hexagonal AlPdY / DFT (PBEsol) / V/N 19.4 Å3/atom
Nb3CrC2 (Cm) / DFT (PBEsol) / density of states N(E) averaged over approximately EF ± 0.2 eV 0.585 states/eV per atom
ordered Sn0.25Si0.75C (P3m1), biaxially strained by +2% in the (0001) plane / DFT (PBEsol) / theoretical energy gap 1.11 eV
SrCaMn2Bi4 (P4mm), +2.4% uniaxial strain along [100], other dimensions held / DFT (PBE) (remark: not the ground state) / spin polarisation near the Fermi level -25.52 % / maximum site-projected spin moment 3.813 μ_B / strain energy 3.386 meV atom⁻¹ / uniaxial stress (tension positive) 1.635 GPa
ordered Mg0.5Zn0.5O (Pmc21) / SevenNet-l3i5 (machine-learned potential) / arithmetic mean of the Voigt and Reuss shear moduli 41.74 GPa / Young's modulus (Voigt–Reuss–Hill average) 112.2 GPa / Poisson's ratio (Voigt–Reuss–Hill average) 0.344 / longitudinal wave velocity of the polycrystalline aggregate 6.554 km s⁻¹ / polycrystalline transverse sound velocity 3.192 km s⁻¹ / θD from the mean sound velocity 462.1 K
ordered HfTa0.5Nb0.5N2 (P3m1), P3m1 site ordering, fraction of unlike pairs = 20% / PET-MAD-S 1.6 (machine-learned potential) / V/N 11.0 Å3/atom
TiRuS4 (Cmmm), P = 2.5 GPa / DFT (PBE) / density of states N(E) averaged over approximately EF ± 0.2 eV 0.614 states/eV per atom
y-Y2Si2O7 / MACE-MPA-0 (machine-learned potential) / arithmetic mean of the Voigt and Reuss shear moduli 57.90 GPa / Young's modulus (Voigt–Reuss–Hill average) 146.6 GPa / Poisson's ratio (Voigt–Reuss–Hill average) 0.266 / longitudinal wave velocity of the polycrystalline aggregate 6.814 km s⁻¹ / polycrystalline transverse sound velocity 3.846 km s⁻¹ / θD from the mean sound velocity 537.0 K [expt.: Y2Si2O7 (C2/m): shear modulus = 65 GPa, Poisson's ratio = 0.32; Y2Si2O7 (beta (type C), C2/m): Young's modulus = 188 GPa (ceramic, 300 K, nanoindentation)]
Zn3Hf (P63/mmc) / DFT (PBEsol) / density of states N(E) averaged over approximately EF ± 0.2 eV 0.410 states/eV per atom
GaTh2H4 (I4/mcm) / r2SCAN+SOC / formation energy from the elements -0.59 eV atom⁻¹
ordered Cs0.5Rb0.5Cl (P4/mmm) / DFT (PBE) / static dielectric constant ε0 9.9
ordered Si2.5Ge0.5C2 (Cm), uniaxial strain ∥ [100]: +0.5% / PET-OMAD-S (machine-learned potential) / strain energy 0.363 meV atom⁻¹ / uniaxial stress (tension positive) 1.867 GPa
InSe, ultrathin sheet, under an in-plane biaxial strain of +0.75% / DFT (PBE) / average distance from each atom to its closest neighbor 2.691 angstrom / thickness d from the bottommost to the topmost atom 5.344 angstrom / minimum first-shell coordination distance d_min of In 2.691 angstrom / longest center-to-vertex distance in the In coordination polyhedron 2.831 angstrom
Ga3P2As (P3m1), uniaxial strain ∥ [0001]: +0.75% / DFT (LDA) / theoretical energy gap 1.17 eV
SiGeC2 (P-6m2), -2.25% biaxial strain in the (10-10) plane / rev-vdW-DF2 / theoretical direct band gap 1.597 eV
CdCl2 (R-3m), biaxially strained by +3% in the (0001) plane / PBE+D3(BJ) / lattice parameter a 3.980 angstrom / length of lattice vector c 17.02 angstrom / theoretical density 3.910 g cm⁻³ / average distance from each atom to its closest neighbor 2.681 angstrom / minimum first-shell coordination distance d_min of Cd 2.681 angstrom / longest center-to-vertex distance in the Cd coordination polyhedron 2.681 angstrom [expt.: unstrained CdCl2 (CdCl2 type, R-3m): a = 3.85, c = 17.46 Å; unstrained CdCl2 (R-3m): density = 4.08 g/cm³]